Simulation summary

| crystal | symmetry | system | method | remark | ionisation energy [eV] | measured |
|---|---|---|---|---|---|---|
| Cd3S2Se | P63mc | (10-10) surface, 3.6 Å film | HSE12s | - | 6.2 | - |
| ZrSe2I2 | C2/m | isolated sheet, 4 layers thick | SCAN+rVV10 | - | 6.0 | - |
| FrVTe2 | C2/c | (001) facet, 5.6-Å-thick slab | HISS | doubtful: this k-mesh is coarse for a metal | 5.4 | - |
| HgIn4P4S | R3m | (11-20) facet, 8.3-Å-thick slab | PBEsol | - | 5.4 | - |
| AgGaO2 (silver gallium oxide) | Pna21 | (100) facet, 5.5-Å-thick slab | r2SCAN+rVV10 | - | 5.9 | - |
| ZnTe | Pmmn | (100) surface, 8.6 Å film | PBEsol | - | 5.4 | ZnTe (cubic): ionisation energy = 5.76 eV (298 K, photoelectric threshold) |
| CsC2N5 | C2/c | (001) facet, 15.0-Å-thick slab | r²SCAN | - | 6.8 | - |
| Cs2AgCl | Cmcm | (001) facet, 4.9-Å-thick slab | HSE06 | - | 2.4 | - |
| K2S2O5 | P21/m | (010) facet, 6.1-Å-thick slab | r²SCAN | - | 5.8 | - |
| CoPSe | P213 | (001) surface, 11.0 Å film | LDA | - | 5.1 | - |
| BiInSe3 | Pnma | (001) surface, 13.5 Å film | HSE03+SOC | - | 5.9 | - |
| Ge5SSe3Te | R3m | (11-20) facet, 5.9-Å-thick slab | PBEsol | - | 4.8 | - |
| CaAl2Se4 | I422 | (100) facet, 14.9-Å-thick slab | PBEsol | - | 6.1 | - |
| Ca2SCl2 | R-3m | sheet, 3 layers | r2SCAN+D4 | - | 7.4 | - |
| Mo2VSe6 | Cm | isolated sheet, 2 layers thick | HSE06 | doubtful | 5.7 | - |
| Zr3Al2O | P4132 | (001) facet, 5.5-Å-thick slab | LDA | - | 3.7 | - |
| BaSrSi | F-43m | (110) surface, 10.9 Å film | PBEsol | - | 2.6 | - |
| SrGeF6 (strontium hexafluorogermanate) | Fm-3m | (110) facet, 11.9-Å-thick slab | HISS | - | 10.7 | - |
| ordered Hg0.5Zn0.5O | R-3m | (11-20) facet, 8.0-Å-thick slab | LDA | - | 5.8 | - |
| HfZrS2Se2 | P21/m | isolated sheet, 2 layers thick | MS1 | - | 6.1 | - |
| In5NP2Sb2 | R3m | (11-20) facet, 4.2-Å-thick slab | r²SCAN | - | 5.4 | - |
| CdZn4Se2Te3 | R3m | (11-20) facet, 6.3-Å-thick slab | HISS | - | 6.2 | - |
| InGa2TeSe2 | Cm | isolated sheet, number of layers: 1 | vdW-DF-cx | doubtful | 5.2 | - |
| LaZrSbO6 | P312 | (11-20) facet, 8.1-Å-thick slab | HSE12s | - | 8.0 | - |
| In2Al3PAs4 | Cm | (010) facet, 4.1-Å-thick slab | HSE06 | - | 6.0 | - |
| In5N2P3 | Cm | (010) facet, 3.9-Å-thick slab | optB88-vdW | - | 5.4 | - |
| HgZn4S3Se2 | Imm2 | (010) facet, 7.9-Å-thick slab | HISS+SOC | - | 6.6 | - |
| RbScS2 | R-3m | (11-20) surface, 11.4 Å film | HSE06 | - | 4.9 | - |
| LiSeAsS | Cm | (010) facet, 13.2-Å-thick slab | PBEsol | - | 5.2 | - |
| orthorhombic calcium stannate | - | (100) facet, 5.7-Å-thick slab | PBEsol | - | 5.7 | CaSnO3 (Pnma): ionisation energy = 8.207 eV (film, 17 nm, in situ UPS) |
| Sn3As2S6 | P-3 | (10-11) facet, 4.4-Å-thick slab | HSE06 | - | 4.9 | - |
| Hg2Zn2SeTe3 | P3m1 | (11-20) facet, 4.4-Å-thick slab | PBEsol | - | 5.5 | - |